Calculated properties

crystal & symmetry & case & experimental value & functional & remark & result \\
\hline
orthorhombic Ga$_3$AlN$_2$As$_2$ & Cmm2 & +1% biaxial strain in the (001) plane, other dimensions held & - & PBEsol & - & nearest-neighbor distance averaged over all atoms 2.115 Å; smallest first-neighbour distance of gallium 2.083 Å; distance from Ga to its farthest first-shell neighbor 2.087 Å \\
Hg4Zn4S5Se3 & Cm & +3% uniaxial strain along [100] & - & Stillinger-Weber (force field) & - & V/N 24 Å^3/atom \\
Ca4PBiO & I4mm & - & - & r2SCAN & - & stiffness matrix element C13 24.93 GPa; stiffness matrix element C33 94.08 GPa; stiffness matrix element C44 35.03 GPa \\
rock-salt AgCl & Fm-3m & +1.6% biaxial strain in the (111) plane & - & PBEsol & doubtful & hole conductivity effective mass (directional harmonic mean) 0.618 m₀ \\
orthorhombic Sr$_2$HfTiO$_6$ & Pmm2 & +2.4% biaxial strain in the (001) plane & - & PBEsol & doubtful & hole conductivity effective mass (directional harmonic mean) 1.450 m₀ \\
trigonal Al$_3$PAs$_2$ & P3m1 & - & - & r2SCAN & - & hole conductivity effective mass (directional harmonic mean) 0.300 m₀; isotropic shear modulus μ (Hill approximation) 47.11 GPa; polycrystalline Young's modulus (Hill) 118.3 GPa; stiffness matrix element C11 152.3 GPa; stiffness matrix element C12 49.46 GPa \\
2H-germanium carbide & - & at 1.5 GPa & - & HSE06@PBE & - & calculated bandgap energy 3.2 eV \\
CdZnCl4 & - & sheet, +2.4% biaxial strain in its plane & - & MACE-MPA-0 (machine-learned potential) & - & wavenumber of the lowest-lying optical phonon at the Brillouin zone centre (negative if imaginary) 32.40 cm⁻¹ \\
MgGeN2 & P3m1 & -1.5% uniaxial strain along [0001] & - & LDA & - & V/N 12 Å^3/atom \\
cubic Cs$_2$CdPbBr$_6$ & Fm$\bar{3}$m & +1% biaxial strain in the (001) plane & - & PBEsol & - & hole conductivity effective mass (directional harmonic mean) 0.492 m₀; E(ε) − E(0) 1.147 meV per atom; average in-plane stress (σ$_{xx}$ + σ$_{yy}$)/2 (tensile > 0) 0.522 GPa \\
rhombohedral GeBi$_2$I$_2$ & R$\bar{3}$m & +1.2% biaxial strain in the (0001) plane & - & PBE+D3(BJ) & - & V/N 34 Å^3/atom \\
MoSSe & - & nanosheet, -2% biaxial strain in its plane & - & rSCAN & - & conduction band minimum below the vacuum level 4.0 eV \\
rhombohedral SnGe$_3$Te$_4$ & R$\bar{3}$m & - & SnGe3Te4 (alloy, R3m): shear modulus = 16.5 GPa (resonant ultrasound spectroscopy at room temperature), Young's modulus = 42.9 GPa (resonant ultrasound spectroscopy at room temperature) & PBE & - & hole conductivity effective mass (directional harmonic mean) 0.033 m₀; isotropic shear modulus μ (Hill approximation) 37.00 GPa; polycrystalline Young's modulus (Hill) 87.51 GPa; stiffness matrix element C11 92.50 GPa; stiffness matrix element C12 15.14 GPa \\
rhombohedral GaVGe$_2$ & R3m & at 1 GPa & - & PBE+D3(BJ) & - & relative change in volume ΔV/V$_0$ -1.124 % \\
cubic NaSb & Fd$\bar{3}$m & - & NaSb (monoclinic, P21/c): density = 4.03 g/cm³ (calculated from crystal structure) & PBE & - & volumetric mass density 4.260 g/cm^3; nearest-neighbor distance averaged over all atoms 3.322 Å; unit cell dimension a 7.671 Å; mean bond length between the Sb site and its 8 nearest neighbours 3.322 Å \\
ramsdellite manganese dioxide & Pnma & -3% biaxial strain in the (001) plane & - & PBE & doubtful & electron effective mass m* 2.20 m₀ \\
MgLi2 & Fd-3m & - & - & r2SCAN & - & wavenumber of the lowest-lying optical phonon at the Brillouin zone centre (negative if imaginary) 73.05 cm⁻¹ \\
monoclinic GaAlO$_3$ & C2/m & +1.5% biaxial strain in the (001) plane & - & PBEsol & - & E(ε) − E(0) 4.805 meV per atom \\
rhombohedral Si$_3$C & R3m & -3% uniaxial strain along [0001], other dimensions held & - & PBEsol & doubtful: the k-mesh, or the interpolation on it, may be too coarse; without LO-TO splitting & ω$_{max}$(Γ) 754 cm⁻¹ \\
trigonal Ge$_3$Si & P3m1 & - & - & PET-MAD-S 1.6 (machine-learned potential) & - & V/N 22 Å^3/atom \\
rhombohedral RbO$_3$Br & R3m & on the lattice of CsO3Br & - & r2SCAN & - & electron effective mass m* 0.89 m₀ \\
MgSb2O6 & Cmmm & - & MgSb2O6 (bystromite, P42/mnm): density = 5.7 g/cm³ (natural mineral) & r2SCAN & - & volumetric mass density 5.915 g/cm^3; nearest-neighbor distance averaged over all atoms 1.955 Å; unit cell dimension a 6.497 Å; b-axis length 6.714 Å; c 9.367 Å \\
rhombohedral GaYN$_2$ & R3m & - & - & PBE & doubtful & hole conductivity effective mass (directional harmonic mean) 2.462 m₀ \\
tetragonal strontium carbide & I4/mmm & +3% uniaxial strain along [001] & - & HSE06@PBE & - & calculated lowest direct bandgap 3.709 eV \\
tetragonal HfZrO$_4$ (HZO) & P4/nbm & - & - & r2SCAN & - & V/N 11 Å^3/atom \\
NaBiTi2O6 & P4mm & - & - & PBE+U & doubtful & hole conductivity effective mass (directional harmonic mean) 0.558 m₀ \\
trigonal InGaN$_2$ & P3m1 & -2.4% biaxial strain in the (0001) plane & - & PBEsol & - & V/N 13 Å^3/atom \\
rhombohedral GeSi$_{13}$ & R3m & +1% biaxial strain in the (0001) plane & - & PBE & - & ε$_⊥$ (normal to the (0001) plane) -0.399 % \\
trigonal Ga$_2$CS & P3m1 & - & - & PBE & - & formation energy 0.0 eV per atom \\
trigonal HfSi$_3$O$_8$ & P3m1 & - & - & PBEsol & doubtful & hole conductivity effective mass (directional harmonic mean) 1.600 m₀ \\
orthorhombic TiGeO$_4$ & Pmmm & +1% uniaxial strain along [100] & - & PBE & - & distance from Ge to its farthest first-shell neighbor 1.983 Å; mean lateral strain ε$_{lat}$ -0.347 % \\
Sn2HfGeN4 & Cm & +1.5% uniaxial strain along [100] & - & PBE & - & V/N 16 Å^3/atom \\